PET-OMat-S (machine-learned potential) predicts that the Y-Pd-Cd compound Y3PdCd2 [P4/mmm] has a compression modulus of 65 GPa. Experimentally, unstrained BaCu2Se2 (Pnma) has a band gap of 1.8 eV (powder, 295 K, diffuse reflectance). hybrid DFT (HSE06) gives BaCu2Se2 (barium copper selenide) [Pnma] (ε_biax = +1.2% in the (001) plane) a calculated Eg (direct) of 1.721 eV. DFT (PBEsol) predicts that AgSi2Sb2As [Cc] has an electronic DOS in a window of about ±0.4 eV centered on the Fermi energy of 0.215 states/eV per atom. hybrid DFT (HSE06) predicts that α-Ta2C [P-3m1] (+3.38% shear deformation between [1-100] and [0001]) (remark: doubtful: the k-mesh, or the interpolation on it, may be too coarse) has an electronic DOS in a window of about ±0.2 eV centered on the Fermi energy of 0.179 states/eV per atom.